DFT results

| crystal | symmetry | case | experiment | method | remark | result |
|---|---|---|---|---|---|---|
| Al₆As₅P | No. 21 | ε_biax = -0.75% in the (001) plane | - | DD-r²SCANH | - | calculated min. direct gap 2.298 eV |
| lanthanum yttrium oxide La₅YO₉ | No. 157 | - | - | SevenNet-0 (machine-learned potential) | - | frequency of the lowest Γ-point optical mode (negative values denote imaginary frequencies) 65.13 cm-1 |
| hafnium cobalt zinc germanide HfCo₂ZnGe₂ | No. 164 | - | - | r2SCAN meta-GGA | - | DOS within ~0.2 eV of E_F 0.692 states/eV per atom; directionally averaged bare plasma frequency 3.724 eV; ab-plane unscreened plasma frequency 3.683 eV; intraband plasma energy for polarisation parallel to the c axis 3.805 eV; ρ_0λ averaged over transport directions 11.91 10⁻¹⁶ Ω m²; product of resistivity and electron mean free path in the ab plane 12.23 10⁻¹⁶ Ω m² |
| Tl2PtBr5F | I4mm | - | - | DFT (PBEsol) | - | C33 22.92 GPa; C44 10.76 GPa; isotropic Poisson ratio (VRH) 0.303; isotropic aggregate V_P 2.068 km/s; shear sound speed (polycrystalline) 1.099 km/s; Debye temperature Θ_D from the average sound velocity 120.7 K |
| Heusler Co2MnGa | Fm-3m | +4.5% uniaxial strain along [111], other dimensions held | Co2MnGa (Fm-3m): highest zone-centre phonon = 260 cm⁻¹ (film, room-temperature infrared reflectance and transmittance) | DFT (PBEsol) | without LO-TO splitting | top zone-centre optical mode 261 cm-1 |
| AlAsIn₂P₂ | No. 119 | under 2 GPa pressure | - | GFN1-xTB (tight binding) | - | volume 24.1 Å3/atom |
| lanthanum hafnium niobium oxide LaHfNbO₆ | No. 163 | ε_biax = -1% in the (0001) plane | - | r²SCAN+D3(BJ)-ATM | without LO-TO splitting | top zone-centre optical mode 730 cm-1 |
| GeSSnTe | No. 6 | ε_biax = -1% in the (100) plane | - | optB86b-vdW | - | volume 27.6 Å3/atom |
| silver indium sulfide AgInS₂ | No. 31 | - | - | HSE06 hybrid DFT | - | formation enthalpy -0.48 eV per atom |
| CaCu₂GeTe₄ | No. 121 | ε_biax = -2.4% in the (100) plane | - | r2SCAN meta-GGA | - | frequency of the lowest Γ-point optical mode (negative values denote imaginary frequencies) 19.16 cm-1 |
| Ba₂BrH₃ | No. 164 | - | - | evGW0@r²SCAN | - | calculated VBM–CBM gap 4.14 eV |
| actinium zinc vanadium nitride AcZn₂VN₄ | No. 121 | - | - | MACE-MPA-0+D3(BJ) (machine-learned potential) | - | volume 12.9 Å3/atom |